{"compound": "ZnHfB2O6", "space_group": "P-31c", "method": "DFT-PBE", "mean atomic volume [Å³ per atom]": 10.2}
{"compound": "zinc-blende cobalt(II) oxide", "expt.": "CoO (Fm-3m): volume = 9.68 Å³/atom (diffraction)", "method": "DFT-PBE", "mean atomic volume [Å³ per atom]": 11.3}
{"compound": "CoLi2F6", "space_group": "P42/mnm", "method": "DFT (r2SCAN)", "mean atomic volume [Å³ per atom]": 9.9}
{"compound": "ZrLu2CaN4", "space_group": "Fmm2", "method": "DFT (r2SCAN)", "mean atomic volume [Å³ per atom]": 13.3}
{"compound": "VGaCl3", "space_group": "Cmcm", "method": "r2SCAN+U+rVV10", "mean atomic volume [Å³ per atom]": 24.7}
{"compound": "DyLiS2", "space_group": "R-3m", "method": "DFT (r2SCAN)", "mean atomic volume [Å³ per atom]": 20.5}
{"compound": "cubic magnesium germanide", "method": "DFT (r2SCAN)", "mean atomic volume [Å³ per atom]": 21.5}
{"compound": "OsFeV4Si2", "space_group": "Pm", "method": "DFT (r2SCAN)", "mean atomic volume [Å³ per atom]": 12.5}
{"compound": "CsCdAs", "space_group": "P4/nmm", "method": "DFT-PBE", "mean atomic volume [Å³ per atom]": 33.4}
{"compound": "Au2In3Pb", "space_group": "Pn-3m", "method": "DFT (r2SCAN)", "mean atomic volume [Å³ per atom]": 25.1}
{"compound": "Pt6GdCsB2", "space_group": "P6/mmm", "method": "DFT (r2SCAN)", "mean atomic volume [Å³ per atom]": 22.1}
{"compound": "SnPtBr6", "space_group": "R3", "method": "r2SCAN+rVV10", "mean atomic volume [Å³ per atom]": 30.7}
{"compound": "Al3Bi4I13", "space_group": "Cm", "method": "r2SCAN+D4", "mean atomic volume [Å³ per atom]": 44.5}
{"compound": "bismuth oxide", "space_group": "R-3c", "expt.": "Bi2O3 (P-421c): volume = 16.91 Å³/atom (diffraction)", "method": "r2SCAN+rVV10", "mean atomic volume [Å³ per atom]": 15.8}
{"compound": "MgCs2H4", "space_group": "I4/mmm", "expt.": "MgCs2H4 (Pnma): volume = 23.59 Å³/atom (diffraction)", "method": "r2SCANh", "mean atomic volume [Å³ per atom]": 19.6}
{"compound": "ScNa3Cs2Te4", "space_group": "C222", "method": "r2SCAN+rVV10", "mean atomic volume [Å³ per atom]": 38.2}
{"compound": "SrAgTeF", "space_group": "P4/nmm", "method": "DFT (r2SCAN)", "mean atomic volume [Å³ per atom]": 22.8}
{"compound": "ordered K0.5Na0.5AlTe2", "space_group": "I-4", "method": "hybrid DFT (HSE06)", "mean atomic volume [Å³ per atom]": 35.5}
{"compound": "Al2Pt2Y", "space_group": "P4/nmm", "method": "DFT (r2SCAN)", "mean atomic volume [Å³ per atom]": 18.2}
{"compound": "In4As2Se3", "space_group": "Imm2", "method": "r2SCAN+rVV10", "mean atomic volume [Å³ per atom]": 29.1}
{"compound": "Be2Fe", "space_group": "Fd-3m", "expt.": "Be2Fe (P63/mmc): volume = 8.84 Å³/atom (diffraction)", "method": "DFT-PBE", "mean atomic volume [Å³ per atom]": 8.5}
{"compound": "PdBr2Cl", "space_group": "Immm", "method": "r2SCAN+rVV10", "mean atomic volume [Å³ per atom]": 24.0}
{"compound": "ScBe2C2", "space_group": "P-3m1", "method": "DFT (r2SCAN)", "mean atomic volume [Å³ per atom]": 9.1}
{"compound": "Ru2ScC2", "space_group": "Pbcm", "method": "DFT (r2SCAN)", "mean atomic volume [Å³ per atom]": 11.3}
{"compound": "Pt2NiMgB", "space_group": "P-62m", "method": "DFT (r2SCAN)", "mean atomic volume [Å³ per atom]": 13.1}
{"compound": "RbGdC2O6", "space_group": "C2/c", "method": "r2SCAN+rVV10", "mean atomic volume [Å³ per atom]": 13.6}
{"compound": "Cu6S5", "space_group": "P-3m1", "method": "DFT (r2SCAN)", "mean atomic volume [Å³ per atom]": 16.2}
{"compound": "Ca2LaPTe2", "space_group": "P-3m1", "method": "r2SCAN+rVV10", "mean atomic volume [Å³ per atom]": 30.5}
{"compound": "Ni2Lu7Te2", "space_group": "Imm2", "expt.": "volume = 24.54 Å³/atom (diffraction)", "method": "DFT-PBE", "mean atomic volume [Å³ per atom]": 24.7}
{"compound": "Sc2ZnGa", "space_group": "Cmcm", "method": "DFT (r2SCAN)", "mean atomic volume [Å³ per atom]": 18.7}
{"compound": "RhCo3Sr4O12", "space_group": "P1", "method": "r2SCAN+U", "mean atomic volume [Å³ per atom]": 11.9}
{"compound": "AlIrSi", "space_group": "C2/m", "method": "DFT (r2SCAN)", "mean atomic volume [Å³ per atom]": 14.6}